monoclinic barium squarate in C2/m was studied in r²SCAN (remark: without LO-TO splitting), where its highest phonon wavenumber at q = 0 (without LO–TO splitting) equals 1818 1/cm.
monoclinic Li2AgBiBr6 in C2 was studied in r²SCAN+rVV10 (remark: without LO-TO splitting), where its highest phonon wavenumber at q = 0 (without LO–TO splitting) equals 245 1/cm.
Within PBEsol, monoclinic Li3Sr2Cl7 in C2/m (remark: without LO-TO splitting) is found to have a highest phonon wavenumber at q = 0 (without LO–TO splitting) of 383 1/cm.
Within r²SCAN, monoclinic calcium squarate in C2/m (remark: without LO-TO splitting) is found to have a highest phonon wavenumber at q = 0 (without LO–TO splitting) of 1843 1/cm.
CaNiO3 in R-3 was studied in r²SCAN (remark: without LO-TO splitting), where its highest phonon wavenumber at q = 0 (without LO–TO splitting) equals 682 1/cm.
Within r²SCAN+rVV10, hexagonal zinc telluride in P6422 (remark: without LO-TO splitting) is found to have a highest phonon wavenumber at q = 0 (without LO–TO splitting) of 198 1/cm. Measurements on ZnTe (zinc blende, F-43m) find a highest zone-centre phonon of 177 cm⁻¹ (single crystal, 300 K, off-resonance Raman).
Within r²SCAN, alpha-bismuth niobate (remark: without LO-TO splitting) is found to have a highest phonon wavenumber at q = 0 (without LO–TO splitting) of 882 1/cm. Measurements on BiNbO4 (Pnna) find a highest zone-centre phonon of 894 cm⁻¹ (powder, Raman scattering at room temperature).
trigonal La3BiO6 in P-3m1 was studied in HSE06 (remark: without LO-TO splitting), where its highest phonon wavenumber at q = 0 (without LO–TO splitting) equals 507 1/cm.